DFT results

Within r²SCAN0, Cu<sub>3</sub>RbS<sub>2</sub> (C2/m, monoclinic) is found to have a calculated minimum direct band gap of 2.539 eV.
α-cristobalite SiO<sub>2</sub> (+2% (100) biaxial strain) was studied in HSE06, where its calculated minimum direct band gap equals 7.330 eV. Measurements on unstrained SiO2 (P42/mnm) find an optical gap of 8.75 eV (single crystal, 290 K, optical absorption threshold).
GaB4As3PSb (P1) was studied in PBEsol, where its calculated minimum direct band gap equals 1.605 eV.
Within HSE06, KTaF6 (R-3m) is found to have a calculated minimum direct band gap of 8.445 eV.